DFT results

P3Sb (#6)
functional: PET-OMAD-S (machine-learned potential)
remark: without LO-TO splitting
highest phonon wavenumber at q = 0 (without LO–TO splitting): 385 cm⁻¹

BAlAsSb (P3m1), at 4 GPa
functional: DFT (PBE)
average volume per atom: 20.2 A^3/atom

GeSb2Se2Te2 (#160)
functional: rVV10
average volume per atom: 30.0 A^3/atom

Ta2CrC3 (#71)
functional: DFT (PBE)
density of states N(E) averaged over approximately EF ± 0.2 eV: 0.296 states/eV per atom
spin polarization near the Fermi level: 6.20 %
highest spin moment of any atom: 2.251 Bohr magnetons

Na2RuO3 (#12)
functional: DFT (PBE)
average volume per atom: 11.6 A^3/atom
expt.: Na2RuO3 (C2/c): volume = 11.30 Å³/atom (diffraction)

cubic antiperovskite Ti3TlN
functional: DFT (PBEsol)
E_form: -0.91 eV atom⁻¹

GeHf3O8 (#5)
functional: DFT (PBEsol)
theoretical energy gap: 4.50 eV

CdMgSSe (#156)
functional: DFT (PBEsol)
elastic stiffness coefficient c33: 82.84 GPa
elastic stiffness coefficient c44: 13.81 GPa
Poisson's ratio νH in the Hill approximation: 0.368
longitudinal acoustic velocity (polycrystalline average): 4.322 km/s
transverse sound velocity vt of the polycrystalline aggregate: 1.972 km/s
θD from the mean sound velocity: 225.2 K

L12 TiCo3 (Pm-3m)
functional: r2SCAN meta-GGA
remark: doubtful
average volume per atom: 11.5 A^3/atom
expt.: volume = 11.38 Å³/atom (diffraction)

zinc-blende GaN (F-43m)
functional: DFT (PBE)
Poisson's ratio νH in the Hill approximation: 0.253
Vickers hardness (empirical model): 15.41 GPa
longitudinal acoustic velocity (polycrystalline average): 7.225 km/s
transverse sound velocity vt of the polycrystalline aggregate: 4.157 km/s
θD from the mean sound velocity: 604.2 K
expt.: Knoop hardness = 1830 kgf/mm² (zincblende); GaN (P63mc): Poisson's ratio = 0.23 (biaxial strain, survey of literature data, x-ray lattice strain), longitudinal speed of sound = 7.799 km/s (single crystal, average of measured single-crystal elastic constants), transverse speed of sound = 4.444 km/s (single crystal, average of measured single-crystal elastic constants), Debye temperature = 600 K (298 K)

Pb2SnTiO6 (#14)
functional: DFT (PBEsol)
cell length a: 8.044 Å
lattice constant b: 5.632 Å
length of lattice vector c: 5.613 Å
calculated density: 8.843 g/cm^3
avg. NN distance rNN: 2.104 Å
conventional unit-cell parameter β: 90.31 deg

SiSn (#164)
functional: DFT (PBE)
average volume per atom: 27.6 A^3/atom

SnCl4 (P2/c), on the lattice of ZrCl4
functional: DFT (PBE)
remark: doubtful
direction-averaged hole mass mh (harmonic mean): 2.243 m_0

MoSTe, ultrathin sheet, -2% biaxial strain in its plane
functional: r2SCAN meta-GGA
remark: doubtful
VBM depth below vacuum: 4.62 eV

Al6P5As (#115)
functional: DFT (PBEsol)
electron effective mass m*: 0.31 m_0

Mo4SSe7 (#6), -3% biaxial strain in the (001) plane
functional: PBE+D3(BJ)
theoretical Eg (direct): 0.854 eV